Q: What does LDA give for Sr2YNbO6 (space group P21/c) (remark: of the electrons alone, at long wavelengths)?
A: The index of refraction is 2.16 and the birefringence is 0.0136.

Q: What does HSE06 give for orthorhombic Cs2ZnGe3Te8 (space group P212121)?
A: The calculated minimum vertical gap between the valence and conduction bands is 1.33 eV.
As measured, it has a band gap of 1.07 eV (orthorhombic).

Task: estimate the HSE06 result for tetragonal dysprosium orthovanadate (space group I41/amd).
Answer: atomic volume 13.2 Å^3/atom
Measurements on DyVO4 (I41/amd) find a volume of 13.42 Å³/atom (diffraction).

Q: What does r²SCAN give for antifluorite dimagnesium germanide (space group Fm-3m)?
A: The elastic modulus C44 is 49.3 GPa and the elastic modulus C66 is 49.3 GPa.
Measurements on it find a C44 of 47 GPa (single crystal, 298 K, adiabatic).